Relaxed structures from a DFT study of 2H-MoS2 (P63/mmc) with O on 1% of the S sites (3.7×10²⁰ cm⁻³); bulk layered crystal, periodic array of neutral dopants, at the undoped r2SCAN+rVV10 lattice

They can include metastable forms, forms that only their symmetry keeps from distorting, and reference structures, such as a clean host or a free molecule. Many lattices were held, and may come from another functional.

A doped cell (50 Mo, 1 O and 99 S atoms), relaxed in r2SCAN+rVV10 on the undoped crystal's lattice:
150
Lattice="0 0 -12.4361 7.933 -13.7404 0 -7.933 -13.7404 0" pbc="T T T"
S 0 -23.814 -10.879
S -1.586 -21.07 -10.881
S 1.586 -21.07 -10.881
S -3.174 -18.321 -10.884
S 0 -18.321 -10.884
S 3.174 -18.321 -10.884
S -4.761 -15.571 -10.881
S -1.587 -15.572 -10.884
S 1.587 -15.572 -10.884
S 4.761 -15.571 -10.881
S -6.344 -12.826 -10.879
S -3.175 -12.824 -10.881
S 0 -12.824 -10.884
S 3.175 -12.824 -10.881
S 6.344 -12.826 -10.879
S -4.761 -10.077 -10.881
S -1.587 -10.077 -10.884
S 1.587 -10.077 -10.884
S 4.761 -10.077 -10.881
S -3.174 -7.329 -10.884
S 0 -7.328 -10.885
S 3.174 -7.329 -10.884
S -1.587 -4.579 -10.884
S 1.587 -4.579 -10.884
S 0 -1.83 -10.881
Mo 0 -25.649 -9.325
Mo -1.586 -22.901 -9.321
Mo 1.586 -22.901 -9.321
Mo -3.173 -20.153 -9.325
Mo 0 -20.153 -9.324
Mo 3.173 -20.153 -9.325
Mo -4.76 -17.404 -9.325
Mo -1.587 -17.405 -9.327
Mo 1.587 -17.405 -9.327
Mo 4.76 -17.404 -9.325
Mo -6.347 -14.656 -9.321
Mo -3.173 -14.656 -9.324
Mo 0 -14.656 -9.327
Mo 3.173 -14.656 -9.324
Mo 6.347 -14.656 -9.321
Mo -4.761 -11.908 -9.321
Mo -1.587 -11.908 -9.325
Mo 1.587 -11.908 -9.325
Mo 4.761 -11.908 -9.321
Mo -3.174 -9.161 -9.325
Mo 0 -9.16 -9.327
Mo 3.174 -9.161 -9.325
Mo -1.587 -6.412 -9.327
Mo 1.587 -6.412 -9.327
Mo 0 -3.664 -9.325
S 0 -23.821 -7.763
S -1.587 -21.068 -7.765
S 1.587 -21.068 -7.765
S -3.173 -18.32 -7.768
S 0 -18.32 -7.768
S 3.173 -18.32 -7.768
S -4.76 -15.573 -7.765
S -1.586 -15.573 -7.768
S 1.586 -15.573 -7.768
S 4.76 -15.573 -7.765
S -6.35 -12.822 -7.763
S -3.173 -12.825 -7.765
S 0 -12.825 -7.768
S 3.173 -12.825 -7.765
S 6.35 -12.822 -7.763
S -4.76 -10.076 -7.764
S -1.586 -10.076 -7.768
S 1.586 -10.076 -7.768
S 4.76 -10.076 -7.764
S -3.173 -7.328 -7.768
S 0 -7.328 -7.769
S 3.173 -7.328 -7.768
S -1.587 -4.581 -7.768
S 1.587 -4.581 -7.768
S 0 -1.832 -7.764
S -1.551 -22.955 -4.655
S 1.551 -22.955 -4.655
S -3.167 -20.164 -4.676
S 0 -20.164 -4.679
S 3.167 -20.164 -4.676
S -4.766 -17.393 -4.676
S -1.588 -17.406 -4.682
S 1.588 -17.406 -4.682
S 4.766 -17.393 -4.676
S -3.183 -14.65 -4.679
S 0 -14.654 -4.682
S 3.183 -14.65 -4.679
S -6.376 -14.599 -4.655
S 6.376 -14.599 -4.655
S -4.824 -11.912 -4.655
S -1.6 -11.908 -4.676
S 1.6 -11.908 -4.676
S 4.824 -11.912 -4.655
S -3.19 -9.17 -4.667
S 0 -9.163 -4.672
S 3.19 -9.17 -4.667
S -1.589 -6.411 -4.672
S 1.589 -6.411 -4.672
S 0 -3.644 -4.667
O 0 -25.649 -4.149
Mo 0 -23.892 -3.062
Mo -1.577 -21.082 -3.118
Mo 1.577 -21.082 -3.118
Mo -3.173 -18.321 -3.123
Mo 0 -18.323 -3.125
Mo 3.173 -18.321 -3.123
Mo -4.767 -15.557 -3.118
Mo -1.589 -15.571 -3.125
Mo 1.589 -15.571 -3.125
Mo 4.767 -15.557 -3.118
Mo -6.412 -12.787 -3.062
Mo -3.19 -12.826 -3.118
Mo 0 -12.824 -3.123
Mo 3.19 -12.826 -3.118
Mo 6.412 -12.787 -3.062
Mo -4.776 -10.085 -3.1
Mo -1.593 -10.079 -3.116
Mo 1.593 -10.079 -3.116
Mo 4.776 -10.085 -3.1
Mo -3.179 -7.332 -3.116
Mo 0 -7.328 -3.116
Mo 3.179 -7.332 -3.116
Mo -1.586 -4.573 -3.116
Mo 1.586 -4.573 -3.116
Mo 0 -1.814 -3.1
S -3.166 -20.154 -1.564
S 0 -20.152 -1.563
S 3.166 -20.154 -1.564
S -4.758 -17.398 -1.564
S -1.586 -17.404 -1.568
S 1.586 -17.404 -1.568
S 4.758 -17.398 -1.564
S -3.173 -14.657 -1.563
S 0 -14.657 -1.568
S 3.173 -14.657 -1.563
S -1.592 -11.914 -1.564
S 1.592 -11.914 -1.564
S -3.176 -9.162 -1.553
S 0 -9.164 -1.56
S 3.176 -9.162 -1.553
S -1.589 -6.411 -1.56
S 1.589 -6.411 -1.56
S 0 -3.66 -1.553
S -1.571 -22.902 -1.543
S 1.571 -22.902 -1.543
S -6.34 -14.642 -1.543
S 6.34 -14.642 -1.543
S -4.769 -11.921 -1.543
S 4.769 -11.921 -1.543
S 0 -25.649 -1.414
